{"formula": "GdNi9Si2", "sg": "I4_1/amd", "xc": "PBE+U", "V/N [A^3/atom]": 12.3}
{"formula": "GeSiO4", "sg": "P321", "case": "-2.4% biaxial strain in the (0001) plane", "xc": "CHGNet 0.3.0 (machine-learned potential)", "V/N [A^3/atom]": 16.4}
{"formula": "Ge2Bi2Te5", "sg": "Cm", "case": "-0.8% biaxial strain in the (001) plane", "xc": "DFT (LDA)", "V/N [A^3/atom]": 30.7}
{"formula": "Ni2MnHg", "sg": "Fm-3m", "xc": "DFT-PBEsol", "V/N [A^3/atom]": 13.3}
{"formula": "VTaO4", "sg": "I-4m2", "case": "AFM, alternating (110) planes", "xc": "DFT-PBEsol", "V/N [A^3/atom]": 11.8}
{"formula": "epsilon-Ti2N", "case": "at 4 gigapascals", "xc": "DFT-PBEsol", "V/N [A^3/atom]": 11.8, "lab value": "Ti2N (P42/mnm) at ambient pressure: volume = 12.37 Å³/atom (diffraction)"}
{"formula": "SiO2", "sg": "Imma", "case": "-0.8% biaxial strain in the (100) plane", "xc": "Tersoff (force field)", "V/N [A^3/atom]": 19.5, "lab value": "unstrained SiO2 (P3221): volume = 12.56 Å³/atom (298 K, diffraction)"}
{"formula": "Sr2Sn2Se3Te3", "sg": "Cm", "xc": "DFT-PBE", "V/N [A^3/atom]": 33.9}
{"formula": "Mg2CdZn5O8", "sg": "Cm", "case": "biaxially strained by +0.5% in the (001) plane", "xc": "DFT-PBEsol", "V/N [A^3/atom]": 12.4}
{"formula": "HfZrO4", "sg": "Pmmn", "xc": "DFT-PBE", "V/N [A^3/atom]": 11.5}
{"formula": "rock-salt PbSe", "xc": "MS2", "V/N [A^3/atom]": 28.9, "lab value": "volume = 28.45 Å³/atom (120 K, diffraction)"}
{"formula": "Zn4SSe2Te", "sg": "P3m1", "case": "+0.8% biaxial strain in the (0001) plane", "xc": "PBEsol+D3(BJ)", "V/N [A^3/atom]": 22.3}
{"formula": "Ag5CuSn6", "sg": "P-3m1", "xc": "PET-OMat-S (machine-learned potential)", "V/N [A^3/atom]": 23.4}
{"formula": "KLaCrO3", "sg": "C2", "case": "biaxially strained by +2.4% in the (001) plane", "xc": "DFT-PBEsol", "V/N [A^3/atom]": 15.0}
{"formula": "BP", "sg": "P-6m2", "xc": "DFT-PBE", "V/N [A^3/atom]": 10.4, "lab value": "BP (F-43m): volume = 11.68 Å³/atom (diffraction)"}
{"formula": "Ni3Al", "sg": "Fm-3m", "case": "at 12 GPa", "xc": "MACE-MPA-0 (machine-learned potential)", "V/N [A^3/atom]": 10.7}
{"formula": "PbSnSSe", "sg": "Pmm2", "case": "biaxially strained by -0.75% in the (001) plane", "xc": "DFT-PBE", "V/N [A^3/atom]": 27.9}
{"formula": "PdPtGe2", "sg": "P4mm", "xc": "DFT-PBEsol", "V/N [A^3/atom]": 15.5}
{"formula": "AgCoSiO4", "sg": "C222_1", "xc": "PBE+U", "V/N [A^3/atom]": 14.8}
{"formula": "CeMg2Si2-type BaPd2As2", "xc": "DFT-r2SCAN", "V/N [A^3/atom]": 22.3}
{"formula": "Fe2RhCo", "sg": "Cmcm", "case": "+1.5% biaxial strain in the (001) plane", "xc": "DFT-PBE", "V/N [A^3/atom]": 12.8}
{"formula": "RbTlBi2O4", "sg": "C2", "case": "+1% uniaxial strain along [100]", "xc": "MACE-MPA-0 (machine-learned potential)", "V/N [A^3/atom]": 23.7}
{"formula": "Al4SbAs3", "sg": "P-43m", "case": "biaxially strained by +1.5% in the (001) plane", "xc": "DFT-PBE", "V/N [A^3/atom]": 25.5}
{"formula": "InAl3N4", "sg": "Pm", "case": "biaxially strained by +1.5% in the (001) plane", "xc": "PET-OMat-S (machine-learned potential)", "V/N [A^3/atom]": 12.1}
{"formula": "TbAs", "sg": "Fm-3m", "case": "uniaxial [110] strain of +0.5%", "xc": "MACE-MPA-0 (machine-learned potential)", "V/N [A^3/atom]": 25.2, "lab value": "unstrained TbAs (Fm-3m): volume = 24.73 Å³/atom (diffraction)"}
{"formula": "MnCoGa2", "sg": "Fm-3m", "xc": "DFT (LDA)", "V/N [A^3/atom]": 11.5, "lab value": "volume = 12.47 Å³/atom (diffraction)"}
{"formula": "Mg4GeSiO8", "sg": "F-43m", "xc": "SCAN", "V/N [A^3/atom]": 9.6}
{"formula": "Pb2Hg4S3Te3", "sg": "P3m1", "xc": "PET-MAD-S 1.6 (machine-learned potential)", "V/N [A^3/atom]": 34.0}
{"formula": "CuSiO3", "sg": "Pmn2_1", "case": "at 0.5 gigapascals", "xc": "r²SCAN+D4", "V/N [A^3/atom]": 11.7, "lab value": "CuSiO3 (R-3) at ambient pressure: volume = 15.50 Å³/atom (diffraction)"}
{"formula": "rhombohedral GeTe", "case": "at 4.5 gigapascals", "xc": "DFT (LDA)", "V/N [A^3/atom]": 24.1, "lab value": "GeTe (Fm-3m) at ambient pressure: volume = 26.81 Å³/atom (diffraction)"}
{"formula": "LiCaGa", "sg": "P-6m2", "case": "biaxially strained by -1.6% in the (0001) plane", "xc": "DFT-PBEsol", "V/N [A^3/atom]": 22.0}
{"formula": "H2Mg2SiO5", "sg": "Imm2", "case": "+1% biaxial strain in the (001) plane", "xc": "MACE-MPA-0+D3(BJ) (machine-learned potential)", "V/N [A^3/atom]": 11.8}